PBE+D3(BJ)+SOC run on intermetallic Au7Ag (Pmmm) finished: volume = 17.1 Å³ per atom
PBEsol run on Ru (Fm-3m) finished: volume = 13.4 Å³ per atom [measured: Ru (P63/mmc): volume = 13.57 Å³/atom (diffraction)]
PBEsol run on gallium aluminum arsenide (GaAl3As4) (Amm2), +1.5% uniaxial strain along [100] finished: volume = 23.0 Å³ per atom
PBEsol run on InAl5N5Sb (P3m1) finished: volume = 13.5 Å³ per atom